* trigonal Ga$_3$In$_5$Se$_7$S (space group P3m1, no. 156), biaxially strained by +0.8% in the (0001) plane: rev-vdW-DF2 energy relative to the unstrained structure 0.849 meV/atom, avg. in-plane stress (+ = tension) 0.640 GPa
* monoclinic Co$_2$SiGe (space group Cm, no. 8), -1.6% uniaxial strain parallel to [001]: r²SCAN DOS near E$_F$ (about ±0.2 eV) 0.530 states/eV per atom, energy relative to the unstrained structure 3.211 meV/atom, uniaxial stress (+ tensile, − compressive) -5.243 GPa
* orthorhombic Mn$_4$Sc$_2$SiGeC$_2$ (space group Amm2, no. 38): PET-OMat-S (machine-learned potential) average volume per atom 13.0 Å³ per atom
* cubic AlFe (space group Pm$\bar{3}$m, no. 221): WC (remark: doubtful: it includes the strain energy of another functional's geometry) energy relative to the Pnma phase -44.63 meV/atom
* monoclinic CoCaF$_5$ (space group C2/m, no. 12), biaxially strained by -1% in the (001) plane: GGA-PBEsol maximum local spin moment 3.035 Bohr magnetons, energy relative to the unstrained structure 2.628 meV/atom, avg. in-plane stress (+ = tension) -2.303 GPa
* TaSn4S6Se4 (space group P3m1): rVV10 DOS near E$_F$ (about ±0.4 eV) 0.225 states/eV per atom, G$_{Hill}$ 20.49 GPa, polycrystalline Young's modulus (Hill) 51.96 GPa, elastic stiffness c11 111.6 GPa, elastic stiffness c12 33.40 GPa, elastic stiffness c13 16.06 GPa
* cubic SnSrS$_3$ (space group Pm$\bar{3}$m, no. 221), P = 12 GPa: GGA-PBEsol ν (Hill average) 0.332, longitudinal wave velocity of the polycrystalline aggregate 6.057 km s⁻¹, transverse acoustic velocity v$_T$ in polycrystalline form 3.035 km s⁻¹, Debye characteristic temperature from elastic data 364.5 K
* monoclinic C$_7$H$_3$F$_2$As (space group P2$_1$/m, no. 11): r2SCAN+D3(BJ) (remark: doubtful) hole eff. mass (directional harmonic avg.) 2.817 m0
* VWS3Se (space group P3m1): r2SCAN+D3(BJ) average volume per atom 18.3 Å³ per atom
* rhombohedral AgCs$_5$As$_2$ (space group R$\bar{3}$m, no. 166): WC average volume per atom 38.4 Å³ per atom
* tetragonal BiIn (space group P4/mmm, no. 123), P = 1 GPa: GGA-PBEsol (remark: doubtful) avg. Fermi velocity v$_F$ 8.778 10⁵ m/s
* tetragonal TaSiNi$_{12}$Ga$_2$ (space group I4/mmm, no. 139): MACE-MPA-0 (machine-learned potential) elastic stiffness c44 121.9 GPa, ν (Hill average) 0.309, longitudinal wave velocity of the polycrystalline aggregate 5.655 km s⁻¹, transverse acoustic velocity v$_T$ in polycrystalline form 2.972 km s⁻¹, Debye characteristic temperature from elastic data 437.9 K
* tetragonal Zn$_3$Se$_2$Te (space group I$\bar{4}$m2, no. 119), +3% uniaxial strain parallel to [100]: GGA-PBEsol onset of the high-absorption region (α ≥ 10/μm) 2.425 eV, reflectance at 589 nm 28.51 %, real refractive index (589 nm) 3.268, extinction coefficient k at 589 nm 0.260, real refractive index (193 nm) 1.796, extinction coefficient k at 193 nm 2.322
* tetragonal PdIr$_5$ (space group P4/mmm, no. 123): HISS lowest ω$_{opt}$(Γ) (< 0 if imaginary) 76.60 cm^-1
* trigonal SrLi$_2$Se$_2$ (space group P$\bar{3}$m1, no. 164): MACE-MPA-0+D3(BJ) (machine-learned potential) average volume per atom 22.5 Å³ per atom
* K2VCl5Br (space group I4mm): GGA-PBEsol average volume per atom 25.4 Å³ per atom
* monoclinic CrAsS$_2$ (space group C2/m, no. 12): GGA-PBEsol (remark: doubtful: it relaxed to a cell whose proportions differ from the given one's by over 8%) bulk modulus B 79 GPa
* Ni3O4 (space group Cmmm), -1.5% biaxial strain in the (001) plane: r²SCAN distance from O to its farthest first-shell neighbor 2.040 angstrom, strain component in the direction normal to (001) 1.305 %
* CdBe2S3 (space group Cc): r²SCAN average volume per atom 17.5 Å³ per atom
* tetragonal CdCoMnSi (space group P4mm, no. 99), biaxially strained by +3.6% in the (100) plane: revTPSS magnetization M 0.67 μB per atom
* TaMo3Se6Te2 (space group Cm), +2% uniaxial strain along [100]: rVV10 average volume per atom 23.4 Å³ per atom
* hexagonal MgTa$_4$C$_2$As (space group P$\bar{6}$m2, no. 187): GGA-PBEsol bulk modulus B 166 GPa
* orthorhombic Ni$_6$Co$_2$FeMn$_3$ (space group Pmm2, no. 25), biaxially strained by -2% in the (001) plane: GGA-PBEsol unit-cell edge length a 3.473 angstrom, lattice parameter b 4.805 angstrom, c lattice constant 7.489 angstrom, ρ 9.176 g/cm3, average nearest-neighbor distance 2.400 angstrom, shortest Co–X distance (X in the first shell) 2.403 angstrom
* Ca6 S1 Se4 Te1 (space group C2/m): GGA-PBEsol hole eff. mass (directional harmonic avg.) 0.406 m0
* rhombohedral Cd$_4$Mg$_3$Se$_7$ (space group R3m, no. 160): GGA-PBEsol hole eff. mass (directional harmonic avg.) 0.300 m0, G$_{Hill}$ 15.20 GPa, polycrystalline Young's modulus (Hill) 41.39 GPa, elastic stiffness c11 75.14 GPa, elastic stiffness c12 39.84 GPa
* orthorhombic Cu$_5$V (space group Cmmm, no. 65), with the lattice vectors of VIr$_5$: OFR2 magnetization M 0.45 μB per atom
* monoclinic NiCo$_3$Ge$_4$ (space group C2/m, no. 12): r²SCAN ΔE$_f$ -0.10 eV/atom
* rhombohedral Mn$_2$Mg$_2$S$_3$Se (space group R3m, no. 160): GGA-PBEsol (remark: not the ground state) calculated energy band gap 0.15 eV
* triclinic C$_{10}$H$_6$N$_2$O$_4$ (space group P$\bar{1}$, no. 2): optPBE-vdW average volume per atom 10.3 Å³ per atom; vs experiment: volume 10.78 Å³/atom (diffraction)
* orthorhombic SnAsSe (space group Pnna, no. 52): HSE calculated energy band gap 1.88 eV
* tetragonal Cu$_2$AgCl$_4$ (space group P$\bar{4}$2m, no. 111), P = 2 GPa: AM05 average volume per atom 21.7 Å³ per atom
* Rb2CaZn2S4 (space group C2/m): GGA-PBEsol (remark: doubtful) hole eff. mass (directional harmonic avg.) 0.941 m0